Simulation summary

Crystal	Space group	System	Method	Remark	Mean atomic volume [Å³ per atom]	experimental value
wurtzite cuprous chloride	-	uniaxial strain ε = +1.6% along [1-100]	r2SCAN+D3(BJ)	-	18.9	unstrained CuCl (P63mc): volume 21.25 Å³/atom (diffraction)
PbBi	P-6m2, hexagonal	-	PBE+D3	-	31.5	-
ZnGeAs2 (zinc germanium diarsenide)	R3m, rhombohedral	-	DFT-PBE	-	24.0	ZnGeAs2 (I-42d): volume 22.40 Å³/atom (diffraction)
CoCu2Sn	P-6m2, hexagonal	-	DFT (LDA)	not the ground state	14.8	-
InCoO3	P63/mmc, hexagonal	-	MACE-MPA-0 (machine-learned potential)	-	12.1	-
rutile iridium dioxide	-	-	DFT-PBE	-	10.8	volume 10.68 Å³/atom (diffraction)
SnGe	F-43m, cubic	-	DFT-PBE	-	29.9	-
CoNiTi2O6	R3, rhombohedral	uniaxial strain ε = +1.2% along [0001]	PET-OMat-S (machine-learned potential)	not the ground state	10.5	-
Lu2CuGa8	P4/mmm	-	BLYP	-	19.8	-
Cs2PdAuF6	Fm-3m, cubic	-	DFT (LDA)	-	16.2	-
MgBrI	P3m1, trigonal	uniaxial strain ε = +1.6% along [11-20]	PET-MAD-S 1.6+D3(BJ) (machine-learned potential)	-	30.3	-
Au2Cu3NiSn2	Pm	-	DFT-PBE	-	16.0	-
InCuO	Cmme, orthorhombic	-	MACE-MPA-0 (machine-learned potential)	-	17.7	-
K2Zn6O7	P42/mnm, tetragonal	-1.6% isotropic strain within the (001) plane	DFT-r2SCAN	-	12.8	unstrained K2Zn6O7 (P42nm): volume 13.20 Å³/atom (diffraction)
InP (indium(III) phosphide)	-	+0.5% isotropic strain within the (001) plane	PBE+D3	-	26.3	unstrained InP (F-43m): volume 25.03 Å³/atom (diffraction)
Cs2LaTa2O8	P4/mmm, tetragonal	uniaxial strain ε = -0.8% along [100]	MACE-MPA-0 (machine-learned potential)	-	17.9	-